Calculated properties

| crystal | space group | theory | remark | highest-frequency Γ mode without LO–TO splitting [cm^-1] | experiment |
|---|---|---|---|---|---|
| beta-GaS | - | r2SCAN+rVV10 | without LO-TO splitting | 366 | highest zone-centre phonon 359 cm⁻¹ (layered hexagonal, Raman spectroscopy) |
| monoclinic KBe$_{2}$Br$_{3}$Cl$_{2}$ | C2 | DFT (PBEsol) | without LO-TO splitting | 600 | - |
| cubic LuAc$_{2}$GaO$_{6}$ | Fm-3m | r2SCAN meta-GGA | without LO-TO splitting | 779 | - |
| monoclinic K$_{3}$NaAu$_{2}$P$_{2}$ | P2$_{1}$/m | r2SCAN+rVV10 | without LO-TO splitting | 331 | - |